Simulation summary

formula & space group & system & method & result & experiment \\
\hline
β-MgMoO4 & C2/m & -2.25% biaxial strain in the (001) plane, other dimensions held & PBEsol0 & calculated smallest direct gap 6.067 eV & MgMoO4 (C2/m): optical gap 4.97 eV (the energy at which the edge's Urbach tails converge, from 100 to 500 K, by optical absorption, on a single crystal) \\
Nb8Co4SnSb3 & Cm & -2.4% (100) biaxial strain & r2SCAN & longest Sb bond length in the first coordination shell 2.953 Å; out-of-plane strain normal to (100) 3.420 % & - \\
BeFeSi & I4mm & - & PBEsol & ΔHf -0.49 eV/atom & - \\
SnC & R3m & - & PET-MAD-S 1.6 (machine-learned potential) & cell volume per atom 16.1 A^3/atom & - \\